At the TASK level, Hf2ZrS3Se3 (P3m1) (+1.5% biaxial strain in the (0001) plane, other dimensions held) shows a theoretical smallest direct gap of 1.840 eV. At the r²SCAN level, TaW2 (P-3m1) shows an electronic density of states near the Fermi level (within about 0.2 eV) of 0.421 states/eV per atom and an avg. Fermi velocity vF of 7.800 10⁵ m/s. At the rVV10 level, L10 PdZn (P4/mmm) (-0.8% uniaxial strain along [001]) (remark: without LO-TO splitting) shows a maximum zone-center phonon frequency (no LO-TO splitting) of 193 1/cm. According to PBE, InGaAl8As10 (Cm) has an average electron effective mass of 0.09 m_0. According to PBE+D3(BJ), orthorhombic ZnSiN2 (+3% uniaxial strain along [010], other dimensions held) has a harmonic average of the effective mass of holes over crystal directions of 1.121 m_0, a strain-induced change in total energy of 9.602 meV per atom and a uniaxial stress (tension positive) of 9.545 GPa. According to PET-OMAD-S (machine-learned potential), hexagonal VB2 has a V/N of 8 A^3/atom. Experimentally, it has a volume of 7.82 Å³/atom (diffraction). At the PBE level, Co2CuAl3 (C2/m) (-3.6% biaxial strain in the (001) plane) shows a lattice parameter a of 10.71 Å, a lattice parameter b of 2.640 Å, a unit-cell parameter c of 5.226 Å, a D_calc of 5.943 g/cm3, a mean NN distance of 2.442 Å and a minimum distance from Al to its nearest neighbors of 2.417 Å. At the PBE level, Pd3Rh (Pm-3m) shows an electronic density of states near the Fermi level (within about 0.2 eV) of 1.966 states/eV per atom, a Voigt–Reuss–Hill shear modulus of 66.73 GPa, an isotropic Young's modulus in the Voigt–Reuss–Hill (VRH) scheme of 179.0 GPa, an elastic stiffness constant C11 of 241.3 GPa, an elastic stiffness constant C12 of 161.0 GPa and an elastic stiffness constant C44 of 93.75 GPa. According to PBEsol, TaNbS5 (I4mm) has an electronic density of states near the Fermi level (within about 0.2 eV) of 0.439 states/eV per atom. At the PBE level, rhombohedral perovskite BiAlO3 (+3.6% shear strain between [0001] and [1-100]) (remark: doubtful) shows a harmonic average of the effective mass of holes over crystal directions of 1.671 m_0. At the r²SCAN level, Ge3Si (P-6m2) shows a heat of formation of 0.0 eV per atom. At the PBEsol level, RhCo3Pt (R3m) shows a net magnetic moment μ of 1.2 Bohr magnetons per atom. According to PBE+D3(BJ), NiPS3 (C2/m) has a lattice parameter a of 5.748 Å, a lattice parameter b of 9.961 Å, a unit-cell parameter c of 6.446 Å, a D_calc of 3.499 g/cm3, a mean NN distance of 2.112 Å and an angle β between the conventional lattice vectors a and c of 107.1 °. Measurements on NiPS3 (C2/m) find a = 5.812 Å (on the paper's own axes). According to PET-OMat-S (machine-learned potential), Ag2Pb3 (P-3m1) has an elastic stiffness constant C44 of 9.15 GPa. At the r²SCAN level, TiCo6Ge3Si3 (P-6m2) (at 6 GPa) shows a lattice parameter a of 4.839 Å, a unit-cell parameter c of 7.513 Å, a D_calc of 7.669 g/cm3, a mean NN distance of 2.357 Å and a mean bond length between the Ti site and its 20 nearest neighbours of 2.940 Å. According to PBE, AlAsO4 (I-4) (on the lattice of AlPO4) has a static εr of 4.